Computed values

Calculations on Nb3HfO6 [R-3] with r²SCAN yield a mean atomic volume of 14.0 A^3/atom.

With PBEsol, we obtain for V16NbTaN18 [P-6m2] a mean atomic volume of 8.6 A^3/atom.

With HSEsol, we obtain for Ag14Ba14Sb13N [P3] a mean atomic volume of 30.1 A^3/atom.

Calculations on Ca3CuGa2P3S [R3m] with r²SCAN yield a mean atomic volume of 20.7 A^3/atom.

Calculations on BOBr [Pnma] with rev-vdW-DF2 yield a mean atomic volume of 20.0 A^3/atom.

Calculations on NbCaBO [Cmcm] with r²SCAN yield a mean atomic volume of 12.8 A^3/atom.

With r²SCAN, we obtain for W2ZrB3 [Cmcm] a mean atomic volume of 11.2 A^3/atom.

With r2SCAN+rVV10, we obtain for Bi2Na6O [C2/m] a mean atomic volume of 24.6 A^3/atom.

With r²SCAN, we obtain for Mn3Pd6Pb [P4/mmm] a mean atomic volume of 15.6 A^3/atom.

Calculations on Al3AsSe6 [P31m] with r2SCAN+rVV10 yield a mean atomic volume of 26.0 A^3/atom.

Calculations on Mn3H13P7O17 [P1] with r2SCAN+U+rVV10 yield a mean atomic volume of 12.5 A^3/atom.

Calculations on Al2Au3Cu [Pmn21] with LDA yield a mean atomic volume of 14.8 A^3/atom.

With r²SCAN, we obtain for Cd3HgO4 [Pmn21] a mean atomic volume of 16.6 A^3/atom.

With HSE06+D3, we obtain for Ba8As2Se5 [I4/mmm] a mean atomic volume of 37.4 A^3/atom.

Calculations on CuLuO3 [Cmcm] with r2SCAN+U+rVV10 yield a mean atomic volume of 11.3 A^3/atom.

With r²SCAN, we obtain for rock-salt cerium monocarbide a mean atomic volume of 17.5 A^3/atom.

With r²SCAN, we obtain for Zn3Ru [Pm-3m] a mean atomic volume of 13.3 A^3/atom. In experiments on Zn3Ru (I4/mmm), the volume is 13.80 Å³/atom (293 K, diffraction).

With r2SCAN+U+rVV10, we obtain for titanium tetrafluoride [P1] a mean atomic volume of 14.0 A^3/atom.

Calculations on Li2VF6 [P2/m] with r²SCAN yield a mean atomic volume of 11.0 A^3/atom.

With r²SCAN, we obtain for CuPt2Si2 [P-3m1] a mean atomic volume of 15.0 A^3/atom.

With r²SCAN, we obtain for ZrYKO4 [Pbcm] a mean atomic volume of 15.2 A^3/atom.

Calculations on Ge3Se5F2 [P21] with optB86b-vdW yield a mean atomic volume of 24.8 A^3/atom.

Calculations on Y8Rh3Pd21 [P4mm] with r²SCAN yield a mean atomic volume of 17.0 A^3/atom.

With HSE06, we obtain for MoV4TiO9 [P321] a mean atomic volume of 10.3 A^3/atom.